First-principles data

[DFT-PBEsol] orthorhombic tridymite (silicon dioxide) (#20), uniaxial strain ε = +0.8% along [100] (remark: without LO-TO splitting): top zone-centre optical mode = 1234 cm^-1; vs experiment: unstrained SiO2 (rutile (stishovite), P42/mnm): highest zone-centre phonon = 967 cm⁻¹ (Raman scattering)
[DFT (LDA)] LaNiIn3 (#119) (remark: without LO-TO splitting): top zone-centre optical mode = 198 cm^-1
[r2SCAN+rVV10] CaMnBr5Cl (#1) (remark: without LO-TO splitting): top zone-centre optical mode = 315 cm^-1
[DFT-PBEsol] MgZn3Se2Te2 (#156), 6 GPa (remark: without LO-TO splitting): top zone-centre optical mode = 351 cm^-1